{"formula": "Cs3Na2I5", "sg": "Immm", "xc": "r2SCAN+rVV10 shifted to the HSE06 gap", "na(589 nm)": 1.84, "b-axis refractive index at 589 nm": 1.85, "nc(589 nm)": 1.85}
{"formula": "CaAl2Sb2O7", "sg": "R32", "xc": "r2SCAN shifted to the HSE06 gap", "refractive index at 589 nm (E ⊥ c)": 1.95, "nc(589 nm)": 1.82}
{"formula": "LaWO4Br", "sg": "C2/m", "xc": "r2SCAN shifted to the HSE06 gap", "b-axis refractive index at 589 nm": 1.86, "index of refraction at 589 nm for light polarized 3° from the c-axis": 1.97, "refractive index nearly perpendicular to (100) at a wavelength of 589 nm": 2.00}
{"formula": "Li2Cr2TiS6", "sg": "C2/m", "xc": "r2SCAN shifted to the HSE06 gap", "refractive index at 589 nm for light polarized nearly perpendicular to the ab plane": 2.93, "b-axis refractive index at 589 nm": 4.20, "refractive index n at 5° from [100] (λ = 589 nm)": 4.59}
{"formula": "ordered W0.5Mo0.5Te1.5Se0.5", "sg": "P-6m2", "xc": "r2SCAN+rVV10 shifted to the HSE06 gap", "refractive index at 589 nm (E ⊥ c)": 4.96, "nc(589 nm)": 3.85}
{"formula": "NaPd2S3", "sg": "P-3m1", "xc": "r2SCAN shifted to the HSE06 gap", "refractive index at 589 nm (E ⊥ c)": 3.22, "nc(589 nm)": 3.00}
{"formula": "barium manganese trioxide", "sg": "P63cm", "xc": "r2SCAN+U shifted to the HSE06 gap", "refractive index at 589 nm (E ⊥ c)": 2.14, "nc(589 nm)": 2.42}
{"formula": "sulfur(IV) oxide", "sg": "Aea2", "xc": "r2SCAN+rVV10 shifted to the HSE06 gap", "na(589 nm)": 1.73, "b-axis refractive index at 589 nm": 1.77, "nc(589 nm)": 1.59, "experimental value": "SO2 (Aea2): refractive index 1.48 (film, at 670 nm, 85 K, two-angle laser interferometry)"}
{"formula": "C32H22Cd2N6O14", "sg": "P-1", "xc": "r2SCAN+rVV10 shifted to the HSE06 gap", "refractive index n at 40° from [100] (λ = 589 nm)": 1.62, "refractive index at 589 nm in a direction 38° from the b axis": 1.80, "refractive index at 589 nm in a direction 53° from the b axis": 1.91}
{"formula": "FrRbAu2", "sg": "Amm2", "xc": "r2SCAN shifted to the HSE06 gap", "na(589 nm)": 2.78, "b-axis refractive index at 589 nm": 2.62, "nc(589 nm)": 2.48}
{"formula": "ordered K0.5Li0.5HgBr3", "sg": "R-3", "xc": "r2SCAN+rVV10 shifted to the HSE06 gap", "refractive index at 589 nm (E ⊥ c)": 2.10, "nc(589 nm)": 1.75}
{"formula": "AcBiOS2", "sg": "P4/nmm", "xc": "r2SCAN shifted to the HSE06 gap", "refractive index at 589 nm (E ⊥ c)": 4.29, "nc(589 nm)": 3.10}
{"formula": "SrNb2O6", "sg": "C2/m", "xc": "r2SCAN shifted to the HSE06 gap", "b-axis refractive index at 589 nm": 1.97, "index of refraction at 589 nm for light polarized 5° from the c-axis": 1.97, "refractive index nearly perpendicular to (100) at a wavelength of 589 nm": 2.11}
{"formula": "InBr2F", "sg": "C2/m", "xc": "r2SCAN+rVV10 shifted to the HSE06 gap", "b-axis refractive index at 589 nm": 1.79, "index of refraction at 589 nm for light polarized 46° from the c-axis": 1.85, "refractive index n at 28° from [100] (λ = 589 nm)": 1.93}
{"formula": "La2SeS2", "sg": "Immm", "xc": "r2SCAN+rVV10 shifted to the HSE06 gap", "na(589 nm)": 2.51, "b-axis refractive index at 589 nm": 2.38, "nc(589 nm)": 2.41}
{"formula": "Li2FeF6", "sg": "P42/mnm", "xc": "r2SCAN+U shifted to the HSE06 gap", "refractive index at 589 nm (E ⊥ c)": 1.67, "nc(589 nm)": 1.84}